Computed values

compound	symmetry	system	theory	result	experiment
zircon (ZrSiO4)	-	-	HSE06, on the structure from r²SCAN, of the electrons alone, at long wavelengths	birefringence in HSE06 0.054; refractive index in HSE06 1.920	size of the birefringence 0.055 (zircon, single crystal, visible), refractive index 1.92 (zircon, at 589 nm, 298 K)
Tm4BS3	Cmmm	-	isotropic Eliashberg theory in r²SCAN	superconducting temperature by isotropic Eliashberg theory in r2SCAN, with any correction for spin-orbit coupling 0.0 K	-
InAl7N8 (001) surface	Cm	-	DFT-r2SCAN	surface energy 2.10 J/m²	-
delafossite PdRhO2	-	-	DFT-HSE06	calculated band gap 0.00 eV	band gap 0 eV (metallic, no gap)
potassium cyanamide	C2/m	-	optB86b-vdW	calculated band gap 3.47 eV	-
CrP2O7	P21	-	r²SCAN, with HSE06's ε∞	largest coupling of a longitudinal thickness vibration 1.3 %; largest longitudinal piezoelectric voltage coefficient 49.0 mV m/N; largest harvesting figure e31,f²/ε 2.5 GPa; largest coupling of a shear thickness vibration 1.9 %	-
Sr3(SH)4S	C2	-	r²SCAN+rVV10	energy of formation -1.25 eV per atom	-
Ga2SiTe	I-42d	-	DFT-r2SCAN	lattice thermal conductivity along a at 300 K by the Boltzmann equation in r2SCAN 12.24 W/(m K); lattice thermal conductivity along b at 300 K by the Boltzmann equation in r2SCAN 12.24 W/(m K); lattice thermal conductivity along c at 300 K by the Boltzmann equation in r2SCAN 10.87 W/(m K); free path beyond which half of the heat is carried at 300 K by the Boltzmann equation in r2SCAN 153.3 nm; mean lattice thermal conductivity with one isotope of each element at 300 K by the Boltzmann equation in r2SCAN 12.17 W/(m K); share of the heat-carrying phonons' scattering that is by four-phonon collisions at 300 K by the Boltzmann equation in r2SCAN 9.7 %	-
Li5NbO5 (33-1) surface	C2/m	-	DFT-r2SCAN	surface energy 0.74 J/m²	-
LaNiIn4 (010) surface	Cmcm	without spin polarization	DFT-r2SCAN	work function 4.04 eV	-
Cs2TiO3	Cmcm	-	r²SCAN+rVV10	volume 19.3 Å³ per atom	-
Na2AuBi	Cmcm	-	rev-vdW-DF2	density 7.07 g/cm³; energy above competing phases -19 meV/atom	-